Computed values

dilithium oxide (Li2O) [Fm-3m] (+2% biaxial strain in the (001) plane) was studied in GW (G₀W₀@PBE), where its calculated electronic band gap equals 7.14 eV. Experiment gives unstrained Li2O (Fm-3m) a band gap of 8.0 eV.

tetragonal calcium dicarbide (-1.5% uniaxial strain along [110]) was studied in r²SCAN, where its calculated electronic band gap equals 1.61 eV.